Calculated properties

Crystal  Symmetry  System  Theory  Index of refraction n at a wavelength of 589 nm accounting for electron-hole attraction  experimental value
CdBeZn2S4  P3m1  -  HSE06+BSE  2.549  -
MgZnO2  Cmmm  -0.5% biaxial strain in the (001) plane  HSE06+BSE  1.933  -
K2LaYO4  P2/m  +2.25% shear strain between [010] and [001]  HSE06+BSE  1.993  -
NaBaSF  P4/nmm  +2.4% uniaxial strain along [001]  HSE06+BSE  2.117  -
SnSi3O8  Pmmm  -  HSE06+BSE  1.887  -
3C-AlN  -  -1.5% uniaxial strain along [111]  G0W0+BSE  2.193  unstrained AlN (P63mc): refractive index 2.11 (at 1550 nm, 300 K)
HgSO4  Pmn21  -  HSE06+BSE  1.979  refractive index 1.81 (at 589 nm, middle principal value)
GaAl2N3  I-4m2  at 6 GPa  HSE06+BSE  2.307  GaAl2N3 (alloy, P63mc): refractive index 2.176 (film, in the basal plane, prism coupling at 632.8 nm)